DFT results

AlSc3O6 [Cm] by LDA -> calculated bandgap energy 3.58 eV
SnSi3C2Ge2 [Cmm2] by LDA (remark: doubtful: it includes the strain energy of another functional's geometry) -> formation energy from the elements 0.36 eV/atom
Sc2InAl2N5 [C2/c] by PET-OMat-S (machine-learned potential) -> bulk modulus 203 GPa
SrCaC2O6 [Pmc21], +1.5% biaxial strain in the (001) plane by PBE -> atomic volume 13.0 Å^3/atom; vs measured: unstrained SrCaC2O6 (Pmc21): volume 12.24 Å³/atom (diffraction)
Co₃Pd [Imm2, No. 44] by PBEsol -> total magnetic moment per atom 1.36 μ_B/atom
In₂Sb₂Se₃Te₃, freestanding sheet by PBE (remark: doubtful) -> work function 5.41 eV
GaAlPSb [I2₁2₁2₁, No. 24] by PBE -> bulk modulus 60 GPa
CdHgSTe [P3m1, No. 156] by r2SCAN (remark: without LO-TO splitting) -> highest Γ-point phonon frequency 254 cm⁻¹